DFT results

HSE03 predicts that Cu₂O₁₀P₂U (space group C2/m) (+3% biaxial strain in (010), no Poisson relaxation) has a net moment of 0.0 μB/atom. B3PW91 predicts that Al₂Ga₂NP₃ (space group P3m1) (uniaxial [0001] strain of +3%) has a theoretical smallest direct gap of 1.104 eV. WC predicts that MgO₃Zn₂ (space group P3̄m1) ((0001) in-plane biaxial strain of +1.6%) has a volume of 10 Å³/atom. WC predicts that O₈Pt₄Zn (space group R3̄m) (constrained to the Ni₄ZnO₈ lattice) has a density of states within about 0.4 eV of the Fermi level of 0.476 states/eV per atom. SCAN0 gives ordered Cd₀.₆Hg₀.₄S₀.₂Se₀.₈ (space group R3m) a theoretical smallest direct gap of 1.228 eV. HSE12 gives CClF₃ (space group Cmc2₁) (pressurized to 4 GPa) a theoretical smallest direct gap of 9.307 eV. vdW-DF-C09 predicts that MoPtRh₂ (space group Pmm2) ([010] axis strained by +2.25%, remaining dimensions unchanged) has a density of states within about 0.2 eV of the Fermi level of 1.102 states/eV per atom, a mean Fermi velocity of 3.496 10⁵ m/s, an energy relative to the unstrained cell of 11.37 meV/atom and a uniaxial stress, positive in tension of 10.73 GPa. HSE06 predicts that Ca2Y2O4IBr (space group P4mm) has a theoretical smallest direct gap of 4.056 eV. r²SCAN+D3(BJ) predicts that ordered Ga₂BiSe₀.₅S₀.₅ (space group I4̄m2) has a density of states within about 0.2 eV of the Fermi level of 0.284 states/eV per atom. mBEEF gives Ga₂LaNi₄Y (space group P6̄m2) a volume of 17 Å³/atom. r²SCAN+rVV10 gives Pb2ZrTiO6 (space group Fm-3m) a hole mass (harmonic mean over directions) of 0.466 m_e. BEEF-vdW gives Zr2S2SeTe (space group P21/m) a density of states within about 0.4 eV of the Fermi level of 0.198 states/eV per atom. HSE06 gives FePt4Zn (space group P4/mmm) (remark: doubtful: it includes the strain energy of another functional's geometry) an energy of formation of -0.5 eV/atom. HSEsol predicts that AlMo₅ (space group Cmmm) ((010) in-plane biaxial strain of +1.5%) has a volume of 15 Å³/atom. r²SCAN gives Ba₃CdIn₃Sr₃Zn₂ (space group Imm2) an energy of formation of -0.4 eV/atom. HSE06 gives Y2Ru2O7 (space group Fd-3m) (remark: doubtful: the run may have ended in a false, metastable or unconverged electronic or spin state) a largest spin moment on one atom of 0.097 μB. Measurements on Y2Ru2O7 (Fd-3m) find an ordered moment of 1.36 μB (for Ru, roughly, by neutron scattering). vdW-DF3-opt1 predicts that AlRh₄Sc₂Zn (space group P4/mmm) has a density of states within about 0.2 eV of the Fermi level of 0.321 states/eV per atom. PBEsol predicts that ZrNbNi2Si4 (space group P4mm) has an energy of formation of -0.7 eV/atom. GAM predicts that NiO₂ (space group I4₁/amd) (remark: doubtful: it includes the strain energy of another functional's geometry) has an energy relative to the P-3m1 structure of 155.3 meV/atom. PET-OMat-S (machine-learned potential) gives B2 FeRh a shear modulus (Hill average) of 49.65 GPa, a Young's modulus (Hill average) of 136.9 GPa, an elastic constant C11 of 207.3 GPa, an elastic constant C12 of 179.7 GPa, an elastic constant C44 of 108.2 GPa and a Poisson's ratio (Hill average) of 0.379. Experimentally, it has a Young's modulus of 170 GPa (measured Young's modulus). PBEsol predicts that CdO₇Si₂Zr (space group C2) ([100] axis strained by -4.5%, remaining dimensions unchanged) has a mean electron mass of 0.54 m_e. r²SCAN predicts that ordered HgSe₀.₁₂₅Te₀.₈₇₅ (space group Pmm2) (+2.4% biaxial strain in (001), no Poisson relaxation) has a mean distance to the nearest neighbour of 2.851 Å, a shortest distance from Te to its first shell of neighbours of 2.870 Å and a longest distance from Te to its first shell of neighbours of 2.909 Å. r²SCAN+rVV10 predicts that MoS₄Se₂W₂ (space group P3̄m1) has an energy of formation of -0.6 eV/atom. MACE-MPA-0 (machine-learned potential) gives CuNi₄Pt₄ (space group I4/mmm) a volume of 13 Å³/atom.